Simulation summary

| compound | symmetry | system | theory | calculated band-gap energy [eV] | measured |
|---|---|---|---|---|---|
| monoclinic C6H4BCl3N2Se | C2/m, no. 12 | - | rVV10 | 1.5 | - |
| rhombohedral NaSr2O2I | R-3m, no. 166 | - | PBEsol | 1.4 | - |
| MgLa3N | Pmmm | -1% biaxial strain in the (010) plane | HSE12s | 0.0 | - |
| Li4UO5 | I4/m | +2.25% biaxial strain in the (001) plane, other dimensions held | HSE06 | 4.2 | - |
| NbCo | Pnma | - | HISS | 0.0 | - |
| AgCd2GaSe4 | Cm | +2% biaxial strain in the (010) plane, other dimensions held | r2SCANh | 0.5 | unstrained AgCd2GaSe4 (Pmn21): band gap 1.7 eV (293 K, optical absorption edge) |
| trigonal AlGa4BAs6 | P3m1, no. 156 | - | evGW@r2SCAN | 0.8 | - |
| triclinic C23H11F5Te2S2 | P-1, no. 2 | - | BEEF-vdW | 1.6 | - |